First-principles data

Calculations on orthorhombic antiperovskite Ba<sub>3</sub>GeO(010) on a rhombohedral CaCN<sub>2</sub>(01-12) substrate with r²SCAN+rVV10 with HSE06 band edges yield a valence band offset ΔE<sub>v</sub> (positive if lower in the substrate) of 3.32 eV and a conduction band offset ΔE<sub>c</sub> (positive if lower in the substrate) of -0.953 eV.
Calculations on the tetragonal TiAl(001)/cubic Li<sub>3</sub>Sb(111) interface, fit 3 with r²SCAN+rVV10 yield a closest atomic contact across the interface of 2.64 Å and an interface dipole Δ of 2.50 eV.
When TiNi3 (P63/mmc) is measured, the volume is 11.67 Å³/atom (diffraction). With r²SCAN, we obtain for L12 TiNi<sub>3</sub> in Pm-3m a volume of 11.4 A^3/atom.
With r²SCAN+rVV10, we obtain for the cubic KBr(100)/cubic BaS(100) interface a work per unit area to separate the interface into two free surfaces of 0.569 J/m², a closest atomic contact across the interface of 3.21 Å and an interface dipole Δ of 0.101 eV.
With r²SCAN, we obtain for Cr23C6-type Co<sub>20</sub>Al<sub>3</sub>B<sub>6</sub> a shear modulus of 109 GPa and a Young's modulus E of 280 GPa.
Calculations on the cubic CaS(100)/tetragonal InGaAs<sub>2</sub>(001) [zincblende (100)] interface, fit 2 with r²SCAN+rVV10 yield a work per unit area to separate the interface into two free surfaces of 0.811 J/m², a closest atomic contact across the interface of 2.81 Å and an interface dipole Δ of -1.20 eV.
With r²SCAN+rVV10 with HSE06 band edges, we obtain for CoAl(110)/corundum-type Al<sub>2</sub>O<sub>3</sub>(01−12) an n-type Schottky barrier height of 3.92 eV.
Calculations on tetragonal CuAlS<sub>2</sub>(110) on a tetragonal CuGaS<sub>2</sub>(110) substrate with r²SCAN+rVV10 with HSE06 band edges yield a valence band offset ΔE<sub>v</sub> (positive if lower in the substrate) of -0.300 eV and a conduction band offset ΔE<sub>c</sub> (positive if lower in the substrate) of 0.652 eV.
Calculations on the hexagonal Si<sub>3</sub>N<sub>4</sub>(11-20)/hexagonal AlN(10-10) interface with r²SCAN+rVV10 yield a work per unit area to separate the interface into two free surfaces of 1.78 J/m², a closest atomic contact across the interface of 1.60 Å and an interface dipole Δ of 2.76 eV.
Calculations on the cubic ZrN(100)/rhombohedral BaGeF<sub>6</sub>(10-10) interface with r²SCAN+rVV10 yield a closest atomic contact across the interface of 2.02 Å and an interface dipole Δ of -1.67 eV.
Calculations on trigonal MgI<sub>2</sub>(0001) on a cubic RbBr(100) substrate with r²SCAN+rVV10 with HSE06 band edges yield a valence band offset ΔE<sub>v</sub> (positive if lower in the substrate) of -0.0228 eV and a conduction band offset ΔE<sub>c</sub> (positive if lower in the substrate) of -1.24 eV.
With r²SCAN+rVV10, we obtain for the cubic TiN(100)/hexagonal BeO(10-10) interface a closest atomic contact across the interface of 2.02 Å and an interface dipole Δ of -0.517 eV.
Calculations on the Ho/BP(001) metal-semiconductor junction with r²SCAN with HSE06 band edges (remark: this method failed a lab check: a barrier's change between two contacts on one III–V crystal; this method failed a lab check: a barrier's change between two nitrides or other such compounds on Si or Ge; 4f levels left out) yield an n-type Schottky barrier height of 0.735 eV and a p-type Schottky barrier height of 1.21 eV.
With GGA-PBEsol, we obtain for CaIr2Be3 in P6/mmm a B<sub>0</sub> of 144 GPa.
With r²SCAN+rVV10, we obtain for the tetragonal SrHCl(001)/monoclinic As<sub>2</sub>Te<sub>3</sub>(100) interface a work per unit area to separate the interface into two free surfaces of 0.201 J/m², a closest atomic contact across the interface of 3.51 Å and an interface dipole Δ of 0.0473 eV.
Calculations on the hexagonal TaSi<sub>2</sub>(10-10)/tetragonal TiH<sub>2</sub>(101) interface with r²SCAN+rVV10 yield a work per unit area to separate the interface into two free surfaces of 2.30 J/m², a closest atomic contact across the interface of 1.85 Å and a ΔΦ (film relative to the substrate) of -0.323 eV.